Simulation summary

Q: What does r2SCAN+U give for Fe₂CrO₆ in R3m, no. 160?
A: The mass density is 3.66 g/cm³ and the E_hull (compound itself excluded from the hull) is 87 meV per atom.

Q: What does r²SCAN give for CaC2 in P2?
A: The shear modulus is 20 GPa and the modulus of elasticity in tension is 52 GPa.

Task: estimate the r²SCAN result for Co₄Sn₅ in C2/m, no. 12.
Answer: formation energy from the elements 0.06 eV per atom

Task: estimate the r2SCAN+U result for Sr3Cu2Tc3O10 in P-1.
Answer: shear modulus 66 GPa and modulus of elasticity in tension 175 GPa

Task: estimate the r2SCAN+rVV10 result for Zn₃NiS₅ in Cm, no. 8.
Answer: formation energy from the elements -0.74 eV per atom

Q: What does r2SCAN+rVV10 give for Rh₂WO₇ in Pmm2, no. 25?
A: The mass density is 6.87 g/cm³, the E_hull (compound itself excluded from the hull) is 248 meV per atom, the atomization energy per atom is 5.28 eV per atom and the Fermi-level density of states is 0.28 per eV per atom.

Task: estimate the r²SCAN result for BaSn₃ in R-3m, no. 166 (spin polarization neglected).
Answer: cell volume per atom 36.0 Å^3/atom
Experimentally, BaSn3 (P63/mmc) has a volume of 30.93 Å³/atom (120 K, diffraction).

Q: What does r²SCAN give for Mn₃Co₂Ge₃ in P6₃/mcm, no. 193?
A: The formation energy from the elements is -0.12 eV per atom.

Q: What does r2SCAN+rVV10 give for FeIn₂SiSe₆ in P1, no. 1?
A: The calculated band gap is 0.54 eV.

Task: estimate the r²SCAN result for Li₂HgO₂ in R-3m, no. 166.
Answer: shear modulus 22 GPa and modulus of elasticity in tension 59 GPa

Q: What does r2SCAN+U+rVV10 give for NiSc₂SbO₆ in P-31m, no. 162?
A: The maximum local magnetic moment is 1.60 Bohr magnetons, the μ0M is 0.00 T, the magnitude of the spin polarization at the Fermi level is 0.00 % and the energy change from FM to the most stable non-FM ordering is -10 meV per magnetic atom.

Q: What does r²SCAN give for Cu₃GaSe₃ in Cm, no. 8?
A: The calculated band gap is 0.00 eV.

Task: estimate the r2SCAN+U result for kotoite-type cobalt orthoborate.
Answer: bulk modulus B0 154 GPa

Q: What does r²SCAN give for Ca2PtGeP4 in Cmmm?
A: The cell volume per atom is 20.8 Å^3/atom.

Task: estimate the r2SCAN+rVV10 result for VSbP in P2/m (remark: the magnetic order is undecided).
Answer: total magnetic moment per atom 0.00 μB/atom

Task: estimate the r²SCAN result for the (100) CaCeBiAuO₆ surface in Pm, no. 6.
Answer: surface energy per unit area 0.85 J m⁻²